DFT results

tungsten monophosphide (WP) (P-6m2) by HSE12s → computed energy gap 0.00 eV [lab value: WP (Pnma): band gap 0 eV (a metal, no gap)]